Calculations on HfCu4Zn (F-43m) with PBEsol yield a lattice constant a of 6.819 Å, a density of 10.44 g/cm³ and a mean distance to the nearest neighbour of 2.545 Å.
Calculations on NiAs-type IrSn with r²SCAN yield a lattice constant a of 3.994 Å, a lattice constant c of 5.642 Å, a density of 13.25 g/cm³, a mean distance to the nearest neighbour of 2.703 Å, a shortest distance from Sn to its first shell of neighbours of 2.703 Å and a longest distance from Sn to its first shell of neighbours of 2.703 Å. In experiments on it, a = 3.988, c = 5.567 Å (NiAs type, 298 K).
With r2SCAN+D3(BJ), we obtain for HfZr2Se6 (P-31c) (-1% biaxial strain in the (0001) plane) a volume of 25.0 Å³/atom.
With r²SCAN, we obtain for Ta3Cr5 (Cmmm) a density of states within about 0.2 eV of the Fermi level of 0.707 states/eV per atom.
Calculations on layered LiCrO2 (R-3m) (under uniaxial strain of -0.8% in the [0001] direction) with MACE-MPA-0 (machine-learned potential) (remark: not the ground state; without LO-TO splitting) yield a highest zone-center phonon frequency of 514 cm-1. In experiments on unstrained LiCrO2 (R-3m), the highest zone-centre phonon is 589 cm⁻¹ (powder, Raman scattering at ambient conditions).
With PBEsol+D3(BJ), we obtain for AlGaSnBi2 (P42/mmc) a density of states within about 0.4 eV of the Fermi level of 0.500 states/eV per atom.
Calculations on Sr2Pt3CdSb4 (P-4m2) with HSE06 yield a theoretical band gap of 0.00 eV.
With PET-OMat-S (machine-learned potential), we obtain for ScCoGa5 (P4/mmm) a volume of 16.3 Å³/atom.